First-principles data

Within DFT-PBE, cubic ScF3 is found to have a lattice constant a of 4.063 Å. In experiments on it, a = 4.011 Å (cubic ReO3-type, synchrotron X-ray powder diffraction).
orthoferrite TmFeO3 was studied in DFT-PBE, where its volume equals 11.1 Å³ per atom. In the lab, TmFeO3 (Pnma) shows a volume of 11.10 Å³/atom (diffraction).
Within DFT-PBEsol, orthorhombic perovskite SrHfO3 (space group Pnma) is found to have a lattice constant a of 5.781 Å, a lattice constant b of 8.127 Å and a lattice constant c of 5.738 Å. Experimentally, it has a = 4.069 Å (perovskite, pseudocubic one-formula cell, on the paper's own axes).
Within AM05, orthorhombic LaFeO3 (space group Pnma) is found to have a spin moment of Fe of 2.41 μB. In experiments on it, the ordered moment is 4 μB (for Fe, 290 K, neutron powder diffraction).
Within DFT-HSE06, beta-K3AlF6 (space group I4/m) is found to have a lattice constant a of 13.400 Å and a lattice constant c of 8.635 Å.
Within PBE+U, K2Mo3O10 (space group C2/c) is found to have a computed band gap of 3.50 eV.
monoclinic LaPO4 (structure relaxed at the r²SCAN level) was studied in DD-r²SCANH with spin-orbit coupling, where its computed band gap equals 9.20 eV. In the lab, it shows an optical gap of 8.0 eV (host exciton creation energy near 10 K).
B2 TiNi (space group Pm-3m) was studied in r²SCANh, where its elastic constant C33 equals 236 GPa, its elastic constant C44 equals 107 GPa and its elastic constant C66 equals 107 GPa. In experiments on TiNi (Pm-3m), the C44 is 40 GPa (B2).
ZnTe (r2SCAN+rVV10 optimized structure) was studied in G0W0 from r²SCAN, where its computed band gap equals 2.62 eV. When it is measured, the band gap is 2.2 eV (approximate).
LaPt (space group Cmcm) was studied in DFT-r2SCAN, where its energy of formation equals -1.28 eV per atom. Experimentally, it has a formation enthalpy of -199 kJ/mol (298 K, high temperature calorimetry).
URu2Si2 (space group I4/mmm) was studied in revPBE+D3 (remark: the same as without the splitting, since it is a metal in revPBE+D3), where its highest phonon at Γ with LO-TO splitting equals 490 cm⁻¹.
Within vdW-DF3-opt2, langbeinite-type Tl2Cd2(SO4)3 is found to have an energy of formation of -1.42 eV per atom.
CsInCl3 (space group I4/m) was studied in r²SCAN0, where its lattice constant a equals 17.075 Å and its lattice constant c equals 11.089 Å.
LiN3 (space group C2/m) was studied in DFT-PBE, where its volume equals 11.4 Å³ per atom.
cubic vacancy-ordered double perovskite Rb2TeI6 was studied in DFT-HSE06, where its computed least direct gap equals 2.28 eV.
CrCl2 (space group Pnnm) was studied in DFT-r2SCAN, where its lattice constant a equals 6.048 Å, its lattice constant b equals 6.706 Å and its lattice constant c equals 3.448 Å. As measured, CrCl2 (Pnnm) has a = 5.974, b = 6.624, c = 3.488 Å (diffraction, on the paper's own axes).
zircon-type GdVO4 was studied in revPBE+D3, where its volume equals 13.8 Å³ per atom. In experiments on it, the volume is 13.86 Å³/atom (293 K, diffraction).
VCo3 (space group P63/mmc) was studied in r²SCAN+D4, where its net moment equals 0.47 μB per atom.
Within DFT-HSE06, TlTaS3 (space group Pnma) is found to have a volume of 24.2 Å³ per atom. As measured, TlTaS3 (Pnma) has a volume of 22.97 Å³/atom (diffraction).
Within vdW-DF2, Tl (space group P63/mmc) is found to have a lattice constant a of 3.765 Å and a lattice constant c of 5.926 Å. Experimentally, Tl (P63/mmc) has a = 3.47, c = 5.52 Å (α, hcp).
Within vdW-DF3-opt2, Cu3Au-type HfRh3 is found to have a net moment of 0.00 μB per atom.
Within r²SCAN+D4, ScNi2 (space group Fd-3m) is found to have a spin moment of Sc of 0.00 μB and a spin moment of Ni of 0.00 μB.
Within DFT-PBEsol, B2 YAu is found to have a volume of 22.4 Å³ per atom. Measurements on it find a volume of 22.54 Å³/atom (diffraction).
Within HSEsol, orthorhombic CsPbBr3 (space group Pnma) is found to have an elastic constant C33 of 20.9 GPa, an elastic constant C44 of 5.7 GPa and an elastic constant C66 of 7.0 GPa.
Within PBE+D3, rock salt KF is found to have a volume of 19.1 Å³ per atom. Experiment gives it a volume of 19.11 Å³/atom (diffraction).
rutile-type ZnF2 was studied in revPBE+D3, where its electronic permittivity equals 2.54.
Within DFT-r2SCAN, lawsonite (CaAl2Si2O7(OH)2·H2O) (space group Cmcm) is found to have a lattice constant a of 5.823 Å, a lattice constant b of 8.824 Å and a lattice constant c of 13.136 Å. As measured, it has a = 5.847, b = 8.79, c = 13.128 Å (295 K, diffraction, on the paper's own axes).
Ti3AlC2 MAX phase was studied in r²SCAN+D4, where its isotropic shear modulus equals 141 GPa, its isotropic Young's modulus equals 331 GPa, its isotropic Poisson's ratio equals 0.177, its elastic constant C11 equals 386 GPa, its elastic constant C12 equals 81.0 GPa and its elastic constant C13 equals 72.4 GPa. In the lab, Ti3AlC2 (P63/mmc) shows a shear modulus of 124 GPa, a Young's modulus of 297 GPa and a Poisson's ratio of 0.2.
Within BLYP, Cs2ZnSn3Se8 (space group P212121) (remark: it relaxed far from the starting structure) is found to have a lattice constant a of 8.107 Å, a lattice constant b of 14.877 Å and a lattice constant c of 19.608 Å. Measurements on it find a = 7.815, b = 12.653, c = 18.375 Å (293 K, diffraction, on the paper's own axes).
hexagonal perovskite Ba5Ta4O15 was studied in r²SCAN0, where its lattice constant a equals 5.772 Å and its lattice constant c equals 11.801 Å. In the lab, it shows a = 5.79, c = 11.75 Å (Ba5Ta4O15 type).
KCN (space group Pmmn) was studied in DFT-PBEsol, where its computed least direct gap equals 5.29 eV.
BaMn2Sb2 (space group I4/mmm) was studied in DFT (LDA), where its lattice constant a equals 4.215 Å and its lattice constant c equals 13.457 Å. Experimentally, BaMn2Sb2 (I4/mmm) has a = 4.397, c = 14.33 Å (tetragonal ThCr2Si2-type, single crystal, 300 K, single-crystal XRD).